DFT results

Task: estimate the vdW-DF2 result for TiS2 (Pa-3).
Answer: density of states within about 0.4 eV of the Fermi energy 0.856 states/eV per atom, GH 41.15 GPa, Young's modulus E in the Hill approximation 107.4 GPa, energy difference ΔE with respect to the octahedral 1T phase 283.6 meV per atom, Voigt-Reuss-Hill Poisson ratio ν_VRH 0.305 and longitudinal wave speed cL in a polycrystal 6.775 km/s

Q: What does TM give for orthorhombic NbNa3Se2Te2 (No. 42)?
A: The hole effective mass (harmonic mean over directions) is 0.515 mₑ.

Task: estimate the r2SCAN+D3(BJ) result for monoclinic Zr2TiHfTe8 (No. 5).
Answer: mass per unit volume 6.633 g/cm3, mean nearest-neighbour (NN) spacing 2.832 Å, cell length a 13.37 Å, lattice parameter b 7.869 Å, lattice parameter c 6.801 Å and lattice angle β of the conventional cell 90.04 °

Task: estimate the r2SCAN+rVV10 result for TiSe2 (R-3m).
Answer: V/N 22.4 Å^3/atom
Experimentally, TiSe2 (P-3m1) has a volume of 21.60 Å³/atom (diffraction).

Task: estimate the HSE06+D3(BJ) result for trigonal Hf5S2Se6Te2 (No. 156) (+2.4% biaxial strain in the (0001) plane).
Answer: calculated VBM–CBM gap 0.33 eV

Q: What does DFT-LDA give for hexagonal MoZr4N3 (No. 194) (remark: doubtful: it includes the strain energy of another functional's geometry)?
A: The enthalpy of formation is -1.50 eV per atom.

Q: What does r2SCAN+D3(BJ) give for InSeBr (P3m1)?
A: The V/N is 28.3 Å^3/atom.

Q: What does MS0 give for hexagonal SnSc3N2 (No. 194) (at 6 GPa)?
A: The spectral reflectance at 589 nm is 52.69 %, the index of refraction n for 589 nm light is 2.472, the index of refraction n for 193 nm light is 1.781 and the imaginary refractive index (193 nm) is 1.935.

Task: estimate the SevenNet-0 (machine-learned potential) result for MnFe2Sn (P4/mmm) (remark: doubtful: it relaxed to a cell whose proportions differ from the given one's by over 8%).
Answer: Debye temperature (elastic) 187.4 K

Q: What does HSE06 hybrid DFT give for rhombohedral Ti7Nb6 (No. 166) (on the lattice of Nb6Mn7)?
A: The density of states within about 0.4 eV of the Fermi energy is 0.771 states/eV per atom.

Q: What does DFT (PBEsol) give for orthorhombic AuTa4 (No. 69)?
A: The density of states within about 0.2 eV of the Fermi energy is 0.970 states/eV per atom.

Q: What does HSE06 hybrid DFT give for orthorhombic CuNiLa2 (No. 38) (+6.75% shear strain between [100] and [001])?
A: The calculated VBM–CBM gap is 0.00 eV.

Q: What does DFT (PBEsol) give for monoclinic CoZr2Ge2 (No. 12) (at 15 GPa)?
A: The density of states within about 0.2 eV of the Fermi energy is 0.544 states/eV per atom.

Task: estimate the HSE06 hybrid DFT result for rhombohedral C6H18Cr2N12 (No. 148) (at 1 GPa).
Answer: net magnetization 0.16 μB per atom

Task: estimate the DFT (PBEsol) result for monoclinic NiLaMg (No. 12) (at 2 GPa).
Answer: V/N 21.7 Å^3/atom

Q: What does PET-OMAD-S (machine-learned potential) give for trigonal AlB2N2P (No. 156)?
A: The GH is 113.5 GPa, the Young's modulus E in the Hill approximation is 287.0 GPa, the C11 is 323.4 GPa, the C12 is 157.6 GPa, the C13 is 78.90 GPa and the C33 is 574.4 GPa.

Task: estimate the MACE-MPA-0 (machine-learned potential) result for RhCo2Ir2Al5 (P4/mmm).
Answer: C44 125.1 GPa, Voigt-Reuss-Hill Poisson ratio ν_VRH 0.280, longitudinal wave speed cL in a polycrystal 6.237 km/s, speed of sound (shear waves, polycrystal) 3.450 km/s and Debye temperature (elastic) 488.7 K

Task: estimate the HSE12 result for orthorhombic Pb4Se3Te (No. 47) (remark: doubtful: it includes the strain energy of another functional's geometry).
Answer: energy relative to the ordered Imm2 structure -1.913 meV per atom

Q: What does HSE06+D3(BJ) give for monoclinic C8H5NiS5 (No. 4)?
A: The calculated VBM–CBM gap is 1.17 eV.

Task: estimate the SevenNet-0 (machine-learned potential) result for orthorhombic Ni5CuFe (No. 44).
Answer: V/N 10.9 Å^3/atom

Task: estimate the r2SCAN meta-GGA result for rhombohedral AgK2Cs3Sb2 (No. 166) (-2.4% biaxial strain in the (10-10) plane) (remark: doubtful).
Answer: hole effective mass (harmonic mean over directions) 1.207 mₑ

Q: What does GLLB-SC give for a free-standing 2D crystal of GaInSSe (-0.75% biaxial strain in its plane)?
A: The hole effective mass (harmonic mean over directions) is 0.752 mₑ.

Task: estimate the DFT-LDA result for cubic Co2MnGe (No. 225) (-1.5% biaxial strain in the (001) plane).
Answer: μ_orb of the most magnetic element 0.018 Bohr magnetons, energy relative to the unstrained structure 4.384 meV per atom and mean in-plane stress σ∥ (positive = tensile) -3.970 GPa

Q: What does r2SCAN+D3(BJ) give for monoclinic SnZrS3Se (No. 8)?
A: The cell length a is 24.74 Å, the lattice parameter b is 3.686 Å, the lattice parameter c is 6.479 Å, the mass per unit volume is 4.457 g/cm3, the mean nearest-neighbour (NN) spacing is 2.573 Å and the lattice angle β of the conventional cell is 103.7 °.

Task: estimate the MACE-MPA-0 (machine-learned potential) result for NiMoF6 (R-3) (-1.2% uniaxial strain along [0001]).
Answer: V/N 14.2 Å^3/atom

Task: estimate the DFT (PBEsol) result for cubic Tl3Pu (No. 221) (+3% biaxial strain in the (111) plane).
Answer: net magnetization 0.00 μB per atom

Q: What does r2SCAN meta-GGA give for tetragonal Al2Sc2YN5 (No. 139)?
A: The average electron effective mass is 0.30 mₑ.

Q: What does DFT-LDA give for rhombohedral TlInBr6 (No. 148) (remark: doubtful: it includes the strain energy of another functional's geometry)?
A: The enthalpy of formation is -0.90 eV per atom.

Q: What does r2SCAN meta-GGA give for tetragonal TiZrGe2O8 (No. 82)?
A: The V/N is 10.0 Å^3/atom.

Task: estimate the DFT (PBEsol) result for Fe3Pt2PdNi6 (Pmm2) (at 10 GPa).
Answer: V/N 11.4 Å^3/atom

Q: What does r2SCAN meta-GGA give for MnTe2 (R-3m)?
A: The density of states within about 0.2 eV of the Fermi energy is 0.424 states/eV per atom, the spin polarisation in the vicinity of the Fermi level is 64.26 % and the maximum local spin moment is 3.663 Bohr magnetons.
In experiments on MnTe2 (cubic, Pa-3), the ordered moment is 5 μB (for Mn, 4.2 K).

Task: estimate the r2SCAN meta-GGA result for monoclinic In4SiO8 (No. 12) (at 8 GPa).
Answer: average electron effective mass 0.24 mₑ